Calculated properties

Task: estimate the r2SCAN meta-GGA result for Co4GaSn3 (R3).
Answer: volume 14.8 Å³/atom

Q: What does r2SCAN meta-GGA give for Sr3RhSn3 (Imm2)?
A: The volume is 32.0 Å³/atom.

Q: What does HSE06 hybrid DFT give for Tl2NiMn2O6 (R-3)?
A: The volume is 18.0 Å³/atom.

Q: What does r2SCAN+rVV10 give for SnI2Cl2 (C2/c)?
A: The volume is 38.1 Å³/atom.

Q: What does r2SCAN meta-GGA give for antiperovskite Co3ZnN?
A: The volume is 10.3 Å³/atom.

Task: estimate the r2SCAN+rVV10 result for Zr2Se3 (C2/m).
Answer: volume 22.9 Å³/atom

Q: What does r2SCAN meta-GGA give for Dy3Ir7B2 (R-3m)?
A: The volume is 15.6 Å³/atom.

Q: What does r2SCANh give for RhSbAs (P21/c)?
A: The volume is 19.5 Å³/atom.

Task: estimate the r2SCAN meta-GGA result for Ti10FeSb5 (I422).
Answer: volume 17.9 Å³/atom

Task: estimate the r2SCAN meta-GGA result for ScCoSn (Pnma).
Answer: volume 18.5 Å³/atom

Q: What does r2SCAN meta-GGA give for AgZn2AlSe4 (I-42m)?
A: The volume is 23.7 Å³/atom.

Task: estimate the r2SCAN meta-GGA result for Co21Ga2B6 (Fm-3m).
Answer: volume 9.7 Å³/atom

Q: What does r2SCAN+U give for Ni2V8O15 (C2/c)?
A: The volume is 9.9 Å³/atom.

Task: estimate the r2SCAN+rVV10 result for Ge2Se3 (R-3m).
Answer: volume 22.1 Å³/atom

Task: estimate the r2SCAN meta-GGA result for MnFeGa2 (Pmmm).
Answer: volume 13.5 Å³/atom

Task: estimate the rev-vdW-DF2 result for Bi2Te3-type In2Te3 (R-3m).
Answer: volume 30.8 Å³/atom
Experiment gives In2Te3 (F-43m) a volume of 35.18 Å³/atom (diffraction).

Task: estimate the r2SCAN meta-GGA result for TaVMo (Imma).
Answer: volume 15.9 Å³/atom

Q: What does r2SCAN meta-GGA give for NiCd (Fd-3m)?
A: The volume is 15.2 Å³/atom.
Measurements on NiCd (Fd-3m) find a volume of 15.39 Å³/atom (diffraction).

Q: What does r2SCAN meta-GGA give for RbNa2BO3 (Pmmn)?
A: The volume is 13.6 Å³/atom.
When it is measured, the volume is 13.81 Å³/atom (diffraction).

Task: estimate the r2SCAN meta-GGA result for hcp Ru (P63/mmc).
Answer: volume 13.5 Å³/atom
Experimentally, it has a volume of 13.55 Å³/atom (diffraction).

Task: estimate the r2SCAN meta-GGA result for TiSb (P63/mmc).
Answer: volume 21.8 Å³/atom

Task: estimate the r2SCAN meta-GGA result for Sc2Ni6B (Fm-3m).
Answer: volume 11.8 Å³/atom

Task: estimate the r2SCAN meta-GGA result for RbLiZn3O4 (Cm).
Answer: volume 12.6 Å³/atom

Task: estimate the r2SCAN meta-GGA result for Ca2Zn3Sn6 (Cmcm).
Answer: volume 24.6 Å³/atom